Computed values

r²SCAN predicts that Tl$_3$CO$_3$F (P6$_3$/m) has a direction-averaged hole mass m$_h$ (harmonic mean) of 2.120 m0.

optB88-vdW gives RuCoAl (Cmcm) a DOS within ~0.2 eV of E$_F$ of 1.053 states/eV per atom, a spin polarization around the Fermi energy of -31.44 % and a highest spin moment of any atom of 1.535 μ_B.

LDA gives Ti2GaC (R3m) a DOS within ~0.2 eV of E$_F$ of 0.338 states/eV per atom and a Fermi velocity averaged over the Fermi surface of 4.321 10⁵ m/s.

HSE06 predicts that NaKHgTe (F$\bar{4}$3m) has a volume of 32.5 Å3/atom.

rigid-ion Morse (force field) gives B1 zinc(II) oxide (+1.5% uniaxial strain along [001]) an E$_{strain}$ of 1.502 meV/atom and a σ (uniaxial, tension positive) of 3.418 GPa.

HSE06+D3(BJ) gives TiMoS$_3$Se (P3m1) a calculated bandgap of 0.00 eV.

PBEsol gives ZrTiNbN$_3$ (P3m1) a lowest optical-branch frequency at the BZ center (negative for an imaginary mode) of 152.1 cm-1.

PBEsol gives magnesium indium oxide (P2$_1$/m) a calculated bandgap of 1.40 eV.

PET-MAD-S 1.6 (machine-learned potential) predicts that K$_2$PbGeBr$_6$ (R3) (at 1.5 GPa) has a volume of 33.3 Å3/atom.

HSE06 gives PtPdCo$_2$Ni$_2$ (Imm2) a calculated bandgap of 0.00 eV.

HSE06 gives antifluorite magnesium silicide (+1% biaxial strain in the (111) plane) a calculated minimum direct band gap of 2.444 eV. Measurements on unstrained Mg2Si (Fm-3m) find a smallest direct gap of 2.17 eV.

PET-OMat-S (machine-learned potential) gives ilmenite magnesium metatitanate a volume of 10.5 Å3/atom. As measured, it has a volume of 10.25 Å³/atom (diffraction).

MS0 gives dimanganese boride (I4/mcm) (+2% biaxial strain in the (100) plane) a DOS within ~0.2 eV of E$_F$ of 0.846 states/eV per atom, an E$_{strain}$ of 11.68 meV/atom and an average in-plane stress (σ$_{xx}$ + σ$_{yy}$)/2 (tensile > 0) of 11.63 GPa.

PET-MAD-S 1.6 (machine-learned potential) predicts that SrCu$_2$ (I4$_1$/amd) (remark: without LO-TO splitting) has a top zone-centre optical mode of 194 cm-1.

mBEEF gives CsSiH$_2$ (C2) (remark: doubtful) a direction-averaged hole mass m$_h$ (harmonic mean) of 5.085 m0.

PBEsol predicts that MgGaInSe2Te2 (C2) (remark: doubtful) has an ε$_s$ of 11.5.

HSE06 predicts that LuAgOS (Cmme) has a volume of 17.3 Å3/atom.

r²SCAN gives Mg2Zn4Se3Te3 (P3m1) a D$_{calc}$ of 4.768 g cm⁻³, a mean nearest-neighbour (NN) spacing of 2.557 Å, a unit-cell parameter a of 4.235 Å, a c-axis lattice parameter of 20.85 Å and a ⟨d⟩ from the Mg site to its 4 NNs of 2.653 Å.

PBEsol gives TiV$_2$C$_2$ (R$\bar{3}$m) a lowest optical-branch frequency at the BZ center (negative for an imaginary mode) of 164.6 cm-1.

PBEsol gives ZrRhBi (F-43m) (+2% biaxial strain in the (001) plane) (remark: doubtful) an ε$_s$ of 26.6.

mBEEF gives AuAg$_4$ (I4/m) a ΔE$_f$ of -0.05 eV atom⁻¹.

PBEsol gives YSc$_2$GaC (P4/mmm) a DOS within ~0.2 eV of E$_F$ of 0.262 states/eV per atom, a Voigt–Reuss–Hill shear modulus of 79.68 GPa, a Hill Young's modulus E$_H$ of 188.4 GPa, a c$_{11}$ of 218.8 GPa, a c$_{12}$ of 51.56 GPa and a c$_{13}$ of 30.32 GPa.

r²SCAN gives InGa3P3Sb (P3m1) (+0.8% biaxial strain in the (11-20) plane) (remark: without LO-TO splitting) a top zone-centre optical mode of 358 cm-1.

MGGAC gives Al$_2$BiSbO$_8$ (Cmmm) a CBM effective mass of 0.28 m0.